Computed values

Within r²SCAN, Fe6VGe in P4/mmm is found to have a formation energy of -0.07 eV/atom.
Within r²SCAN, Pt3Ac in P63/mmc is found to have a K_0 of 160 GPa.
Within PBEsol, at the ground state's structure, Y2Si3O3N4 in P-421m is found to have a predicted Ce³⁺ 5d level position below the host CBM of 0.43 eV.
Within r2SCAN+rVV10, TlBS2 in R-3m is found to have a modulus of rigidity (G) of 14 GPa and a Young's modulus E of 37 GPa.
The (0 0 1) facet of TiSrN2 in P4/nmm was studied in r²SCAN, where its valence band maximum below the vacuum level equals 2.64 eV.
GaCu2Y3 in P-3m1 was studied in r²SCAN, where its surface energy γ of the lowest-energy face in its most stable termination equals 1.14 J m-2 and its WF of the most easily formed facet in its most stable termination equals 3.47 eV.
Co17FeNd2Si8 in Fmmm was studied in r²SCAN, where its Wulff shape elongation equals 1.018, its flatness of the minimum-surface-energy crystal shape equals 1.01, its area-weighted mean surface energy from the Wulff construction equals 2.14 J m-2, its nanoparticle formation energy (size 5 nm) equals -0.180 eV/atom and its sphericity Ψ of the equilibrium particle shape equals 0.97.
Within r²SCAN, the (1 0 0) facet of SnPdS in P213 is found to have a γ_surf of 0.71 J m-2.
Within r²SCAN, Sn2Pd3Ba in P6mm is found to have a modulus of rigidity (G) of 27 GPa and a Young's modulus E of 73 GPa.
A neutral selenium-site vacancy in Sc3Te2Se in C2/m was studied in r²SCAN, where its net magnetic moment of the vacancy supercell relative to the pristine supercell equals 5.86 μ_B.
potassium perruthenate (KRuO4) in I41/a was studied in r²SCAN, where its atomic volume equals 16.8 Å^3/atom. When it is measured, the volume is 17.03 Å³/atom (diffraction).
LuBi24Ga7O48 in Cm was studied in r2SCANh, where its atomic volume equals 15.8 Å^3/atom.
Within r²SCAN, Ti2GeO6 in P-31m is found to have a modulus of rigidity (G) of 142 GPa and a Young's modulus E of 357 GPa.
Within r²SCAN, h-yttrium indium oxide is found to have a ρ of 5.96 g/cm³, an energy relative to competing phases of 4 meV/atom and an E_coh of 5.85 eV/atom.
Within r2SCAN+rVV10, Co16Hf6Ge7 in Fm-3m is found to have a largest local moment of 1.24 μ_B, a μ_0M_s of 0.00 T, a spin polarization ratio at the Fermi energy (absolute value) of 0.00 % and an energy of the lowest non-ferromagnetic order relative to the ferromagnetic state of -35 meV per magnetic atom.
ordered Hg0.2Cd0.8Te in R3m was studied in the study of doping limits (r2SCAN+rVV10, against HSE06's band edges), where its n-type doping limit below the conduction band minimum equals -0.15 eV and its Fermi-level limit for hole doping, measured upward from the top of the valence band equals -0.22 eV.
Within r²SCAN, the (1 0 0) facet of RuCoSrO5 in C2/c is found to have a valence band maximum below the vacuum level of 5.20 eV.
Within r²SCAN, PbPdY in P-62m is found to have an area-weighted mean surface energy from the Wulff construction of 0.962 J m-2, a Wulff area ratio A_{hkl}/A_total for the dominant form of 68 %, a flatness of the minimum-surface-energy crystal shape of 1.11, a Wulff shape elongation of 1, a sphericity Ψ of the equilibrium particle shape of 0.94 and a nanoparticle formation energy (size 5 nm) of -0.639 eV/atom.
Ge3Se4 in P212121 was studied in HSE06, where its computed electronic band gap equals 1.83 eV.
Within r²SCAN, the (0 1 1) facet of Ir2Ni in Immm (spin polarization neglected) is found to have a WF of 5.02 eV.
The (10-12) facet of TiZr2N3 in P-3m1 was studied in r²SCAN (remark: on (10−12), N next to Zr, H to N and Zr), where its r2SCAN E_act for NH3_ads dissociation equals 0.77 eV and its r2SCAN transition-state energy for NH3 dissociation equals -0.051 eV.
Within r2SCAN+rVV10, InGe6Se8 in R-3 is found to have an atomic volume of 25.2 Å^3/atom.
Nb2Si in I4/mcm was studied in r²SCAN, where its area-weighted mean surface energy from the Wulff construction equals 2.547 J m-2, its flatness of the minimum-surface-energy crystal shape equals 1.12, its Wulff shape elongation equals 1, its sphericity Ψ of the equilibrium particle shape equals 0.97 and its nanoparticle formation energy (size 5 nm) equals -0.311 eV/atom.
Nb3Te in P4/nmm was studied in rev-vdW-DF2, where its ρ equals 8.20 g/cm³, its energy relative to competing phases equals 15 meV/atom and its total density of states (TDOS) at E_F equals 0.79 per eV per atom.
Pt3CaO6 in Cmmm was studied in r²SCAN, where its K_0 equals 207 GPa.
FeScB4 in Pbam was studied in r²SCAN, where its computed electronic band gap equals 0.00 eV.
Within r²SCAN, Au5Al4 in Immm is found to have a computed electronic band gap of 0.00 eV.
Within r²SCAN, SnZn2S4 in I-4 is found to have a computed smallest direct gap of 1.93 eV.
ScYSrTe4 in Pnma was studied in HSE06+D3, where its computed electronic band gap equals 1.05 eV.
Y4GeSe3 in I4/mmm was studied in r²SCAN, where its Wulff shape elongation equals 1.05, its flatness of the minimum-surface-energy crystal shape equals 1, its area-weighted mean surface energy from the Wulff construction equals 0.67 J m-2, its nanoparticle formation energy (size 5 nm) equals -1.731 eV/atom and its sphericity Ψ of the equilibrium particle shape equals 0.81.
Within r²SCAN, In4CuSr in Cmcm is found to have a formation energy of -0.34 eV/atom.
Within HSE06, fergusonite-type neodymium tantalate (remark: 4f levels left out) is found to have a computed electronic band gap of 5.65 eV.